When SrHgIn3 (I4mm) is calculated with hybrid DFT (HSE06), the enthalpy of formation is -0.39 eV per atom.

When Ta2WSi3C6 (P3m1) is calculated with vdW-DF3-opt1, the D(E) averaged from about 0.4 eV below to about 0.4 eV above EF is 0.264 states/eV per atom.

We ran PET-OMat-S (machine-learned potential) on the Mg-Al compound MgAl3 (I4/mmm) (in the VAl3 lattice) and found that its elastic stiffness constant C44 is 50.05 GPa, its polycrystalline Poisson's ratio ν (Hill average) is 0.324, its longitudinal wave speed cL in a polycrystal is 8.233 km s⁻¹, its shear sound speed (polycrystalline) is 4.206 km s⁻¹ and its ΘD (elastic) is 572.5 K.

When Ba5Si (barium silicide) (P4/mmm) is calculated with HSEsol, the calculated band-gap energy is 0.00 eV.

We ran hybrid DFT (HSE06) on In4Al3P5As2 (R3m) and found that its enthalpy of formation is -0.46 eV per atom.

When NaMoIn2F6 (sodium molybdenum indium fluoride) (Fm-3m) is calculated with mBJ, the net magnetic moment μ is 0.30 μB per atom.

When ordered Sn0.5Si1.5GeC (Cm) is calculated with DFT (PBEsol), the volume is 15.9 Å^3/atom.

We ran r²SCAN+rVV10 on TlI-type tin monosulfide (-0.8% [010] uniaxial strain) and found that its photon energy at which the absorption coefficient reaches 10 μm⁻¹ is 1.427 eV, its reflectance R at λ = 589 nm is 49.51 %, its n at 589 nm is 5.138, its Im(ñ) at 589 nm is 1.740, its n at 193 nm is 1.258 and its Im(ñ) at 193 nm is 2.130. When unstrained SnS (orthorhombic) is measured, the refractive index is 3.6 (single crystal, infrared, extrapolated to zero wavelength, excluding lattice and free-carrier parts, infrared reflection).

We ran DFT (r2SCAN) on SrIrNi (Imma) (+0.8% uniaxial strain along [100]) and found that its volume is 17.8 Å^3/atom.

We ran r²SCAN+D3(BJ) on Cu2AsCl (P3m1) and found that its volume is 16.7 Å^3/atom.

We ran rVV10 on Zr2HfS2Se4 (P3m1) and found that its calculated lowest direct bandgap is 0.891 eV.

We ran EAM (force field) on Pd2Pt2Cu (Cmcm) (remark: without LO-TO splitting) and found that its ω_max(Γ) is 225 cm⁻¹.

We ran r²SCAN+rVV10 on the Ru-Sn compound RuSn4 (P3121) and found that its enthalpy of formation is -0.11 eV per atom.

We ran r²SCAN+D3(BJ) on C7H5Br2NO2 (P-1) and found that its maximum distance from Br to its first-shell neighbors is 1.897 Å.

We ran DFT (PBEsol) on A15 Ta3Sn (under 2 GPa) and found that its volume is 18.0 Å^3/atom. In the lab, Ta3Sn (Pm-3n) at ambient pressure shows a volume of 18.36 Å³/atom (diffraction).

When MgHg2STe2 (Cm) (at 1.5 GPa) is calculated with PET-OMAD-S (machine-learned potential), the volume is 29.6 Å^3/atom.

We ran DFT (r2SCAN) on ordered In0.4Ga0.6As (Cm) and found that its volume is 25.0 Å^3/atom.

We ran hybrid DFT (HSE06) on the Rh-Co compound RhCo5 (P-62m) (remark: doubtful: it relaxed to a cell whose proportions differ from the given one's by over 8%) and found that its net magnetic moment μ is 1.75 μB per atom.

When TiMoTaC3 (titanium molybdenum tantalum carbide) (P3m1) (under 8 GPa) is calculated with DFT-LDA, the D(E) averaged from about 0.2 eV below to about 0.2 eV above EF is 0.392 states/eV per atom.

When VFe2 (I4/mmm) is calculated with LDA+SOC (remark: doubtful), the net magnetic moment μ is 1.07 μB per atom.

When Ag2HgGeS2Se2 (Fmm2) is calculated with SevenNet-0 (machine-learned potential), the compression modulus is 45 GPa.

When CrCo2Ge (chromium cobalt germanide) (Fm-3m) (-3% biaxial strain parallel to (110)) is calculated with PBEsol+DMFT, the maximum dynamically screened moment of a d shell in the paramagnetic state is 2.591 μB and the maximum short-time (τ = 0) d-shell moment is 3.040 μB.

We ran N12 on the Ni-Cu-Au compound Ni6CuAu (P2/m) and found that its volume is 11.5 Å^3/atom.

We ran hybrid DFT (HSE06) on alpha-bismuth oxide (P21/c) (+4.5% biaxial strain parallel to (001)) and found that its calculated lowest direct bandgap is 3.619 eV. Measurements on unstrained Bi2O3 (β, tetragonal, P-421c) find a band gap of 2.58 eV.